DFT results

Calculations on MnFeNi<sub>4</sub>Ga<sub>2</sub> [#123] with r²SCAN yield an atomic volume of 11.8 Å3/atom.
With r2SCANh, we obtain for KNbTeO<sub>6</sub> [#62] an atomic volume of 15.0 Å3/atom.
As measured, KAsO2 (Pbcm) has a volume of 18.03 Å³/atom (diffraction). Calculations on KAsO<sub>2</sub> [#72] with r²SCAN yield an atomic volume of 18.4 Å3/atom.
Calculations on Ca<sub>2</sub>CoAlO<sub>5</sub> [#1] with r2SCAN+U yield an atomic volume of 11.8 Å3/atom.
With r2SCAN+rVV10, we obtain for Rb2TaCl4F2 [C2/m] an atomic volume of 25.2 Å3/atom.
Calculations on Mg<sub>5</sub>In [#146] with r²SCAN yield an atomic volume of 23.3 Å3/atom.
Calculations on SrHo5IO12 [P1] with PBE yield an atomic volume of 14.2 Å3/atom.
Calculations on Rb<sub>3</sub>Au<sub>3</sub>As<sub>2</sub> [#166] with PBE yield an atomic volume of 31.9 Å3/atom.